Calculated properties

With MACE-MPA-0 (machine-learned potential), we obtain for BaSrPbZrO6 in F-43m (remark: without LO-TO splitting) a highest zone-center phonon of 738 cm-1.
With DFT-PBE, we obtain for Ga2AlNAs2 in I-4m2 a bulk modulus of 81 GPa.
With WC, we obtain for intermetallic NbMo in Cmmm (remark: doubtful: it includes the strain energy of another functional's geometry) an energy relative to the R-3m structure of -348.1 meV/atom.
With DFT-PBE, we obtain for MnP-type nickel monosilicide (+2% strain along the [001] axis, no transverse cell relaxation) a density of states within about 0.2 eV of the Fermi level of 0.308 states/eV per atom, an energy relative to the unstrained cell of 3.230 meV/atom and a uniaxial stress, positive in tension of 4.193 GPa.
Calculations on In2Co3Ni3C2 (indium cobalt nickel carbide) in P-4m2 with PET-OMat-S (machine-learned potential) yield a volume of 11.4 Å³/atom.
Calculations on HfTi3CN in Amm2 (uniaxial strain ∥ [100]: -2%) with PET-OMAD-S (machine-learned potential) yield a volume of 13.0 Å³/atom.
With PBE0, we obtain for GaLu3O6 (gallium lutetium oxide) in R3 a calculated smallest direct gap of 6.535 eV.
With PET-OMat-S (machine-learned potential), we obtain for intermetallic WMo4 in I4/m (ε_biax = +1% in the (100) plane) an energy relative to the unstrained cell of 4.256 meV/atom and a mean in-plane stress, positive in tension of 4.256 GPa.
Calculations on wurtzite aluminum arsenide in P6_3mc (ε_biax = +1.2% in the (10-10) plane) with HSE06@PBE yield a calculated smallest direct gap of 2.441 eV. As measured, unstrained AlAs (F-43m) has a smallest direct gap of 3.13 eV (Γ point).
Calculations on sillimanite (Al2SiO5) with DFT-PBE yield a formation energy of -2.91 eV/atom. Experimentally, it has a formation enthalpy of -2589.1 kJ/mol (sillimanite).
With PBE+D3(BJ), we obtain for ScNbPSe2 in R3m a volume of 19.8 Å³/atom.
With DFT-PBE, we obtain for sulfur in P3_121 (remark: doubtful) a volume of 34.4 Å³/atom. Experimentally, S (Fddd) has a volume of 25.78 Å³/atom (diffraction).
With PET-MAD-S 1.6+D3(BJ) (machine-learned potential), we obtain for In2AlP3 (indium aluminum phosphide) in P3m1 (uniaxial strain ∥ [0001]: -1.6%) a volume of 23.4 Å³/atom.
With rev-vdW-DF2, we obtain for TaWS2Se2 in P-6m2 a formation energy of -0.88 eV/atom.
Calculations on HfZr2NbN4 (hafnium zirconium niobium nitride) in Cmmm with PET-OMAD-S (machine-learned potential) yield a volume of 11.4 Å³/atom.
Calculations on intermetallic TiNbAl6 in Cmmm (uniaxial strain ∥ [100]: -1.5%) with optB88-vdW yield a density of states within about 0.2 eV of the Fermi level of 0.320 states/eV per atom, an energy relative to the unstrained cell of 3.061 meV/atom and a uniaxial stress, positive in tension of -4.279 GPa.
With r2SCAN+rVV10, we obtain for BiAlO3 in P63/mmc a hole mass (harmonic mean over directions) of 1.210 m_e.
With DFT-PBEsol, we obtain for Li2TaSbO6 in R3 a calculated smallest direct gap of 3.517 eV.
With DFT-r2SCAN, we obtain for cubic Laves phase Al2La a formation energy of -0.55 eV/atom. Experiment gives it a formation enthalpy of -36 kcal/mol (298 K).
Calculations on MgZnTe2 (magnesium zinc telluride) in P3m1 with HSE03 yield a calculated band gap of 2.04 eV.
With SevenNet-l3i5 (machine-learned potential), we obtain for W2CrN3 (tungsten chromium nitride) in P-6m2 (remark: not the ground state) a lowest optical phonon at the zone centre (negative if imaginary) of -55.70 cm⁻¹.
With DFT-PBEsol, we obtain for BST50 in P4/mmm (+2.4% strain along the [100] axis, no transverse cell relaxation) (remark: doubtful) a hole mass (harmonic mean over directions) of 1.133 m_e.
With Tersoff (force field), we obtain for GeSi7 in R3m (-3% uniaxial strain along [0001]) an energy relative to the unstrained cell of 9.692 meV/atom and a uniaxial stress, positive in tension of -5.063 GPa.
Calculations on Ba2SrTi3O9 in P3m1 with WC (remark: doubtful: it includes the strain energy of another functional's geometry) yield a formation energy of -3.38 eV/atom.